r2SCAN+D3(BJ) predicts that MgVI4 [R-3m] (remark: without LO-TO splitting) has a highest phonon wavenumber at q = 0 (without LO–TO splitting) of 284 cm^-1.
r2SCAN gives Pt2CuAl3 [P-3m1, trigonal] (remark: without LO-TO splitting) a highest phonon wavenumber at q = 0 (without LO–TO splitting) of 304 cm^-1.
PET-OMAD-S+D3(BJ) (machine-learned potential) predicts that SnBrI3 [P21, monoclinic] (at p = 1 GPa) (remark: without LO-TO splitting) has a highest phonon wavenumber at q = 0 (without LO–TO splitting) of 256 cm^-1.
SOGGA gives Li6PO5Br [F-43m, cubic] (with the lattice vectors of Li6PO5Cl) (remark: without LO-TO splitting) a highest phonon wavenumber at q = 0 (without LO–TO splitting) of 1016 cm^-1.
PBEsol gives BeZnGe2N4 [I-4, tetragonal] (at p = 4.5 GPa) (remark: without LO-TO splitting) a highest phonon wavenumber at q = 0 (without LO–TO splitting) of 766 cm^-1.
PBEsol predicts that AgCu2AsTe4 [Pmn21, orthorhombic] (remark: without LO-TO splitting) has a highest phonon wavenumber at q = 0 (without LO–TO splitting) of 200 cm^-1.
rVV10 predicts that Hg2Br3I [Cm, monoclinic] (at p = 1 GPa) (remark: without LO-TO splitting) has a highest phonon wavenumber at q = 0 (without LO–TO splitting) of 199 cm^-1.
r2SCAN gives Sc2In2Al3N7 [R3m, rhombohedral] (remark: without LO-TO splitting) a highest phonon wavenumber at q = 0 (without LO–TO splitting) of 736 cm^-1.
PBEsol predicts that PbZn3Se2STe [Cm] (remark: without LO-TO splitting) has a highest phonon wavenumber at q = 0 (without LO–TO splitting) of 276 cm^-1.
r2SCAN gives Ga4BAs3Sb2 [Cm, monoclinic] (remark: without LO-TO splitting) a highest phonon wavenumber at q = 0 (without LO–TO splitting) of 576 cm^-1.
vdW-DF3-opt1 predicts that CsMg4PAs2 [P4/mmm, tetragonal] (-2% equibiaxial strain in (100)) (remark: without LO-TO splitting) has a highest phonon wavenumber at q = 0 (without LO–TO splitting) of 325 cm^-1.
r2SCAN predicts that VRuIrGa [F-43m] (remark: without LO-TO splitting) has a highest phonon wavenumber at q = 0 (without LO–TO splitting) of 238 cm^-1.
PBEsol gives YFe2Si2 [I4/mmm, tetragonal] (remark: without LO-TO splitting) a highest phonon wavenumber at q = 0 (without LO–TO splitting) of 435 cm^-1.
PBEsol predicts that MgAl2O4 spinel (-3% equibiaxial strain in (110)) (remark: without LO-TO splitting) has a highest phonon wavenumber at q = 0 (without LO–TO splitting) of 782 cm^-1. In experiments on unstrained MgAl2O4 (cubic spinel, Fd-3m), the highest zone-centre phonon is 782 cm⁻¹ (single crystal, Raman spectroscopy).
PET-MAD-S 1.6 (machine-learned potential) predicts that chalcopyrite ZnSnN2 (+1% equibiaxial strain in (001)) (remark: without LO-TO splitting) has a highest phonon wavenumber at q = 0 (without LO–TO splitting) of 647 cm^-1.
r2SCAN predicts that Mg2Zn3CdS2Se4 [P1] (-4.5% biaxial strain in the (100) plane, other dimensions held) (remark: without LO-TO splitting) has a highest phonon wavenumber at q = 0 (without LO–TO splitting) of 412 cm^-1.
PET-OMat-S (machine-learned potential) predicts that Hg3ZnSe2Te2 [R3m] (remark: without LO-TO splitting) has a highest phonon wavenumber at q = 0 (without LO–TO splitting) of 171 cm^-1.
r2SCAN gives Rb2AcBiS4 [P2/m] (at 6 GPa) (remark: without LO-TO splitting) a highest phonon wavenumber at q = 0 (without LO–TO splitting) of 285 cm^-1.
PET-OMat-S (machine-learned potential) predicts that K2VBr3F [Immm, orthorhombic] (remark: not the ground state; without LO-TO splitting) has a highest phonon wavenumber at q = 0 (without LO–TO splitting) of 393 cm^-1.
PBEsol predicts that Fr2NaScBr2Cl4 [I4/mmm] (on the lattice of Fr2AgScBr2Cl4) (remark: without LO-TO splitting) has a highest phonon wavenumber at q = 0 (without LO–TO splitting) of 295 cm^-1.
WC predicts that CsAg2I3 [Immm, orthorhombic] (remark: without LO-TO splitting) has a highest phonon wavenumber at q = 0 (without LO–TO splitting) of 130 cm^-1.
PBEsol predicts that MgCdZnS3 [Cm] (remark: without LO-TO splitting) has a highest phonon wavenumber at q = 0 (without LO–TO splitting) of 349 cm^-1.
PET-OMAD-S (machine-learned potential) gives RbAlPH [P63mc, hexagonal] (-3% equibiaxial strain in (0001)) (remark: without LO-TO splitting) a highest phonon wavenumber at q = 0 (without LO–TO splitting) of 1661 cm^-1.
r2SCAN predicts that Cu2ZnTiS2Se2 [Fmm2] (remark: without LO-TO splitting) has a highest phonon wavenumber at q = 0 (without LO–TO splitting) of 398 cm^-1.
MACE-MPA-0 (machine-learned potential) predicts that Ta2CO [P4/mmm, tetragonal] (with the lattice vectors of Zr2CO) (remark: without LO-TO splitting) has a highest phonon wavenumber at q = 0 (without LO–TO splitting) of 329 cm^-1.
HISS gives Sr2Ag [Pnnm] (remark: without LO-TO splitting) a highest phonon wavenumber at q = 0 (without LO–TO splitting) of 119 cm^-1.
PBEsol predicts that Mo2Si [I4/mcm, tetragonal] (shear strain of +3.6% between the [100] and [001] directions) (remark: without LO-TO splitting) has a highest phonon wavenumber at q = 0 (without LO–TO splitting) of 485 cm^-1.
r2SCAN gives CaMgAu2Sn [I-4m2, tetragonal] (remark: without LO-TO splitting) a highest phonon wavenumber at q = 0 (without LO–TO splitting) of 244 cm^-1.
PET-MAD-S 1.6 (machine-learned potential) gives In7P5Sb2 [R3m, rhombohedral] (remark: without LO-TO splitting) a highest phonon wavenumber at q = 0 (without LO–TO splitting) of 328 cm^-1.
HISS predicts that ZrGeSb [P4/nmm] (+2% uniaxial strain along [001], other dimensions held) (remark: without LO-TO splitting) has a highest phonon wavenumber at q = 0 (without LO–TO splitting) of 211 cm^-1.
MACE-MPA-0 (machine-learned potential) gives TaW2Nb2 [I4/mmm] (remark: without LO-TO splitting) a highest phonon wavenumber at q = 0 (without LO–TO splitting) of 237 cm^-1.
HISS gives chalcopyrite AgInS2 (uniaxial [100] strain of -1%) (remark: without LO-TO splitting) a highest phonon wavenumber at q = 0 (without LO–TO splitting) of 349 cm^-1.